Calculated properties

AlGaN2 [P4/mmm, tetragonal] by GGA-PBEsol → static relative permittivity 30.5
In2Ga3Sb5 [P1], neutral Ga vacancy (site 2 of 3), 30-atom cell, from the pure elements by r²SCAN (remark: doubtful) → ΔEf 2.29 eV
carborundum (10-10) surface [P6_3/mmc, hexagonal], slab thickness = 7.5 Å by GGA-PBEsol (remark: doubtful: it includes the strain energy of another functional's geometry) → γ_surf 3.23 J m-2; vs experiment: SiC (hexagonal, P63mc): mean surface energy 3 J/m²
Al3InP4 [P-43m, cubic] by GFN1-xTB (tight binding) → transverse sound velocity vt of the polycrystalline aggregate 3.263 km/s, elastic Debye temperature θD 383.8 K
TiCoSi (100) surface [Pnma, orthorhombic], slab thickness = 12.2 Å by r²SCAN → DOS within ~0.2 eV of EF 0.860 states/eV per atom
Ta2NbVO10 [Pm], neutral Nb-on-Ta antisite (site 1 of 2), 28-atom cell, from the pure elements by GGA-PBE (remark: doubtful: it includes the strain energy of another functional's geometry) → ΔEf 0.57 eV
β-gallium sesquioxide (100) surface, slab thickness = 11.9 Å by HSE06@PBE → computed VBM–CBM gap 3.97 eV; vs experiment: bulk Ga2O3 (β, C2/m): optical gap 4.7 eV (single crystal, (100) face, UV transmission)
cubic Laves phase TaCo2, Pd incorporated on the Co sublattice, substituted fraction x = 1/16 by PET-OMat-S (machine-learned potential) → substitution energy 0.36 eV
ScGaS3 [P3m1, trigonal], two-dimensional (2D) nanosheet, 1 layer thick by TPSS (remark: doubtful: it includes the strain energy of another functional's geometry) → enthalpy of formation -1.32 eV per atom
Y3TiCd5Si6 [P31m, trigonal] by r²SCAN → DOS within ~0.4 eV of EF 0.289 states/eV per atom
Al5PAs3Sb [R3m, rhombohedral] by PET-MAD-S 1.6 (machine-learned potential) → elastic constant C44 34.22 GPa
Ga2AlAsSb2 [Imm2, orthorhombic] by PET-OMat-S (machine-learned potential) → V/N 27.9 Å³/atom
NiAl [P213] by MACE-MPA-0 (machine-learned potential) → V/N 12.3 Å³/atom; vs experiment: NiAl (Pm-3m): volume 11.96 Å³/atom (diffraction)
trisodium orthovanadate (100) surface [I-42m, tetragonal], slab thickness = 12.5 Å by DFT-LDA → electron affinity χ 3.30 eV
PbSb2O6 [P-31m], (11-20) surface, 8.1 Å film by WC → electron affinity χ 4.85 eV
Mg2ZnCl6 [C2/m, monoclinic] by HSE06@PBE → computed minimum direct band gap 6.182 eV
SnSiO4 [Cmmm, orthorhombic] by rigid-ion Morse (force field) → V/N 10.1 Å³/atom
Ga3Te2Se, two-dimensional (2D) nanosheet by HSE → VBM depth below vacuum 5.55 eV
Pb2SSe [R-3m], (11-20) surface, 8.6 Å film by HSE → computed minimum direct band gap 1.960 eV; vs experiment: bulk PbS0.5Se0.5 (alloy, Fm-3m): band gap 0.33 eV (300 K)
anti-CdI2-type dititanium monoxide (11-20) surface, slab thickness = 7.4 Å by GGA-PBEsol → DOS within ~0.2 eV of EF 0.867 states/eV per atom
MnZnTe2 (10-10) surface [P-3m1, trigonal], slab thickness = 10.7 Å by DFT-LDA (remark: doubtful: it includes the strain energy of another functional's geometry) → γ_surf 0.60 J m-2
W3Ge2Si4 [Fmm2] by DFT-LDA → DOS within ~0.2 eV of EF 0.132 states/eV per atom
Al6P3SbAs2 [Pm, monoclinic] by TPSS (remark: doubtful: it includes the strain energy of another functional's geometry) → mixing energy relative to Al2PAs and Al2PSb in the Pm structure 12.99 meV per atom
ZrMoS3Te [P3m1], neutral S interstitial, 24-atom cell, from the pure elements by PBE+D3(BJ) → ΔEf 0.57 eV
hcp copper (0001) surface, slab thickness = 8.4 Å by r²SCAN → DOS within ~0.2 eV of EF 0.353 states/eV per atom
Sn3S2Se4, two-dimensional (2D) nanosheet by GGA-PBEsol → computed VBM–CBM gap 0.89 eV
columbium carbide, (001) surface slab, around 11 angstroms thick, outermost niobium swapped out for hafnium by WC → DOS within ~0.2 eV of EF 0.317 states/eV per atom
MgCdZn2S4 [P3m1], (11-20) surface, 7.8 Å film by revPBE → VBM depth below vacuum 6.10 eV
wolframite indium orthotantalate (010) surface [P2/c, monoclinic], slab thickness = 17.4 Å by PW91 → electron affinity χ 4.12 eV
Cd3SeTe2 [Imm2, orthorhombic] by r²SCAN → V/N 33.0 Å³/atom
3R-niobium(IV) sulfide [R3m, rhombohedral], two-dimensional (2D) nanosheet, 5 layers thick by PBE+D3(BJ) → mean NN distance 2.465 angstrom, thickness d from the bottommost to the topmost atom 26.83 angstrom, average interlayer spacing 5.922 angstrom
rock-salt AlAs [Fm-3m], Cd substituting for Al, 1 in 16 by GGA-PBEsol → DOS within ~0.4 eV of EF 0.393 states/eV per atom